Crystal  Space group  Case  expt.  Method  Calculated band gap Eg [eV]
Ba₃SrO₄  Pm3̄m, No. 221  [110], [001] shear strain component = +0.75%  -  PBE0@PBE  4.41
trigonal Te  -  [11̄00], [0001] shear strain component = +3%  unstrained Te (P3121): band gap 0.33 eV (298 K)  HSE  0.28
C54-TiSi₂  -  -2% axial strain in the [001] direction  unstrained TiSi2 (Fddd): band gap 0 eV (a metal, no gap)  DFT-LDA  0.00
HfPtS₄  P2/m, No. 10  +1.6% axial strain in the [001] direction  -  DFT-LDA  0.54
RbOH  Cmcm, No. 63  [010], [001] shear strain component = +3%  -  HSE06@PBE  4.91
InGaAl₂N₄  Cm, No. 8  -  -  PBEsol+D3  1.72
MgZnO₂  Cm, No. 8  -  Mg0.5Zn0.5O (alloy): band gap 4.5 eV (film, metastable solid solution)  WC  1.77
anatase-type SnO₂  I4₁/amd, No. 141  +1% axial strain in the [001] direction  unstrained SnO2 (rutile, P42/mnm): band gap 3.5 eV  DFT-LDA  1.66
Na₂LiScCl₆  Fm3̄m, No. 225  -  -  GGA-PBEsol  3.69
SnP₂S₆  -  2D sheet, under an in-plane biaxial strain of +4%  -  GGA-PBE  1.22
HfCoGa  P6̄2m, No. 189  -4.5% (101̄0) biaxial strain  -  DFT-LDA  0.00
TiRu₃O₈  P2/m, No. 10  -2% (001) biaxial strain  -  GGA-PBE  0.00
AgCuAl  I4mm, No. 107  16 GPa  -  PBE+rVV10L  0.00
Ta₃W₂C₅  C2/m, No. 12  -4.5% (001) biaxial strain  -  optB88-vdW  0.00
Co₃NiCu₃Hg  P6̄m2, No. 187  at the lattice parameters of Co₃NiCu₃Zn  -  LDA (VWN)  0.00
CdZnGe₂O₆  R3, No. 146  -  -  WC  1.75
AlBN₂  Cm, No. 8  +4.5% axial strain in the [010] direction  -  HSE06@PBE  3.96
PdPbBi  I4mm  +1.5% biaxial strain in the (001) plane  -  optB88-vdW  0.00
MgSnO₃  R3m, No. 160  +1% (0001) biaxial strain  MgSnO3 (phase not stated): optical gap 3.38 eV (film, direct allowed, spray-deposited from 1:1 Mg:Sn solution, annealed at 500 C, Tauc plot)  rev-vdW-DF2  0.00
Sc₃In₂N₅  I4/mmm, No. 139  +1.5% (001) biaxial strain  -  RPBE  0.50
antifluorite Li₂Te  -  -4.5% axial strain in the [001] direction  -  revPBE+D3  2.41
Ba₂PbSnO₆  Fm3̄m, No. 225  6 GPa  -  DFT-LDA  0.00
HfSnO4  R-3m  at 5 GPa  -  DFT-LDA  2.39
ScNbO₄  P4̄m2, No. 115  12 GPa  ScNbO4 (monoclinic wolframite-type, P2/c) at ambient pressure: band gap 4.8 eV (powder, UV-vis diffuse reflectance)  HSE  3.31